Q: What does PET-OMAD-S (machine-learned potential) give for CaBaSe2 (space group P4/mmm)?
A: The VRH shear modulus G is 25.32 GPa, the modulus of elasticity (Hill average) is 63.95 GPa, the highest Γ-point phonon frequency of the simulation cell is 165.6 cm^-1, the mixing enthalpy with respect to Fm-3m BaSe and Fm-3m CaSe is 104.9 meV per atom, the Poisson's ratio (Voigt–Reuss–Hill average) is 0.263 and the longitudinal sound speed in the polycrystalline material is 4.187 km/s.

Q: What does GLLB-SC give for Mg3SeTe2 (space group I-4m2)?
A: The electron effective mass is 0.25 m0.

Task: estimate the PBEsol+DMFT result for CoRh (space group Amm2).
Answer: calculated bandgap energy 0.00 eV

Q: What does DFT-HSE06 give for RbK2H2F (space group I4/mmm)?
A: The calculated bandgap energy is 4.86 eV.

Task: estimate the PET-OMAD-S (machine-learned potential) result for B1 gallium(III) phosphide.
Answer: atomic volume 16.5 Å3/atom
Experiment gives GaP (F-43m) a volume of 20.24 Å³/atom (diffraction).

Task: estimate the GAM result for Nb2ZrN3 (space group P-6m2).
Answer: atomic volume 11.2 Å3/atom

Q: What does CHGNet 0.3.0 (machine-learned potential) give for Al3Ni5 (space group Cmmm) (biaxial ε∥ = +2%, (010) plane) (remark: doubtful: it relaxed to a cell whose proportions differ from the given one's by over 8%)?
A: The strain energy is 5.203 meV per atom and the average of the two in-plane principal stresses (tension taken as positive) is 3.225 GPa.

Task: estimate the DFT-PBEsol result for AgZn5 (space group P4/mmm) (remark: doubtful: two programs disagree under PBEsol).
Answer: lowest ω_opt(Γ) (< 0 if imaginary) 49.72 cm^-1

Task: estimate the DFT-PBEsol result for Sn3GeS8 (space group P1).
Answer: atomic volume 26.6 Å3/atom

Q: What does DFT-r2SCAN give for Mo2GaC MAX phase (space group P63/mmc)?
A: The near-Fermi-level density of states (DOS, window half-width ≈ 0.2 eV) is 0.537 states/eV per atom and the total-energy difference E − E_R3m is -2.58 meV per atom.

Task: estimate the MACE-MPA-0 (machine-learned potential) result for In2Al5Sb7 (space group R3m).
Answer: atomic volume 31.6 Å3/atom

Q: What does DFT-r2SCAN give for PbMg2GeAs4 (space group I-4) (remark: without LO-TO splitting)?
A: The highest phonon wavenumber at q = 0 (without LO–TO splitting) is 303 cm^-1.